Calculated properties

formula, symmetry, functional, remark, result, measured
Ti3Mn2In, P4/mmm, r2SCAN, -, interband ε2 (0.5 eV) 13; interband ε2 (0.75 eV) 31; interband ε2 (1 eV) 27; interband ε2 (1.25 eV) 31; interband ε2 (1.5 eV) 26; interband ε2 (2 eV) 34, -
Sc3Ni8Pd, R3m, r2SCAN, -, mean Bader charge (Sc) 1.56 e; mean Bader charge (Ni) -0.51 e; mean Bader charge (Pd) -0.62 e, -
Ag1 F6 Pd1, P-1, r2SCAN, -, "electrons per atom (filled shells, Ag 4d) 9.3; band centre from the valence band top (filled shells, Ag 4d) -2.42 eV; electrons per atom (filled shells, Pd 4d) 7.5; band centre from the valence band top (filled shells, Pd 4d) -3.78 eV; electrons per atom (filled shells, F 2p) 5.5; band centre from the valence band top (filled shells, F 2p) -3.28 eV", -
Mg2 N1 O1 Sc6, Fm-3m, r2SCAN, -, mean Bader basin volume (Sc) 18.9 Å³; mean Bader basin volume (Mg) 19.7 Å³; mean Bader basin volume (O) 13.3 Å³; mean Bader basin volume (N) 15.6 Å³, -
As1 Au1 K2 S4, P21/m, r2SCAN+rVV10, -, mean Bader charge (K) 0.84 e; mean Bader charge (Au) 0.08 e; mean Bader charge (As) 1.18 e; mean Bader charge (S) -0.74 e, -
Ag3 Ba1 In2, Cmcm, r2SCAN, -, colour CIELAB (L*) 80; colour CIELAB (a*) 1; colour CIELAB (b*) 0.00; colour CIELAB (C*) 1, -
Cs2 I6 In1 V1, C2/m, r2SCAN+U+rVV10, -, energy of formation -1.05 eV/atom, -
In1 La1 Sn1 Y1, Amm2, r2SCAN, -, site moments (La) 0.10 μB; site moments (Y) 0.12 μB, -
Ca5 Pt3, I4/mcm, r2SCAN, -, colour CIELAB (L*) 76; colour CIELAB (a*) 3; colour CIELAB (b*) 8; colour CIELAB (C*) 8, -
Ir1 O6 Sr1 Y2, P21/c, HSE06, -, sizes of the largest moments within atomic spheres (Ir) 0.52 μB, -
FePt9Sn2, P4/mmm, r2SCAN, -, states at the Fermi level 0.44 per eV per atom, -
C5H9NO3S, P212121, r2SCAN+rVV10, -, mean Bader basin volume (C) 6.9 Å³; mean Bader basin volume (H) 5.0 Å³; mean Bader basin volume (O) 16.8 Å³; mean Bader basin volume (N) 13.2 Å³; mean Bader basin volume (S) 25.8 Å³, -
Ag1 Al2 La1 Pd1, P4/nmm, r2SCAN, -, mean Bader basin volume (La) 22.8 Å³; mean Bader basin volume (Pd) 25.9 Å³; mean Bader basin volume (Ag) 29.9 Å³; mean Bader basin volume (Al) 12.2 Å³, -
Co1 O6 Os1 Sr1, P312, HSE06, -, calculated band gap 1.67 eV, -
Co1 Cu1 La2 O6, P21/c, HSE06, -, calculated least direct gap 2.10 eV, -
C7H9NO2S, P1, HSE06, -, calculated least direct gap 5.11 eV; calculated band gap with spin-orbit coupling 5.10 eV, -
As3 Ca2 Mo3, P-6m2, r2SCAN, "metallic, and in good metals electrons carry most of the heat", bulk over shear modulus 2.22; longitudinal sound speed 4.64 km/s; transverse sound speed 2.46 km/s; mean sound speed 2.75 km/s; Debye temperature 297 K; minimum lattice thermal conductivity 0.70 W/(m K), -
Mg2 Ni1 O3, P-3m1, HSE06, -, sizes of the largest moments within atomic spheres (Ni) 1.71 μB; sizes of the largest moments within atomic spheres (O) 0.13 μB, -
Cl7 Ge2 Rb2 Tl1, C2/m, r2SCAN+rVV10, -, electron density of states mass 0.83 m_e; effective density of conduction states at 300 K 1.9e+19 per cm³; distance to the next conduction band 0.00 eV; hole mass 0.28 m_e; hole density of states mass 0.56 m_e; effective density of valence states at 300 K 1.1e+19 per cm³, -
kolbeckite (ScPO4·2H2O), -, r2SCAN, -, hole mass (at 26° from the normal to the bc plane) 2.8 m_e; hole mass (at 6° from [10−1]) 5.2 m_e; hole mass (along b) 21 m_e, -
TiV4S8, P63/mmc, r2SCAN, -, Curie Weiss temperature -324 K, -
Ba3 O12 Re2 Sr1 Yb2, Cm, r2SCAN, -, resistivity times mean free path along worst axis 61.3 ×10⁻¹⁶ Ω m²; spin polarisation of current 100 %, -
Tl2Nb6VCl18, R-3, r2SCAN+U, -, volume 22.9 Å³/atom, volume 22.35 Å³/atom (diffraction)
In2 S8 Ti3, C2/m, r2SCAN, -, bulk modulus 69 GPa, -